C7H7KO6S (P-1): theory against experiment

### Volume
| source | value | notes |
|---|---|---|
| r2SCAN+rVV10 | 10.38 Å³/atom | calculated |
| lab | 11.05 Å³/atom | 293 K, diffraction |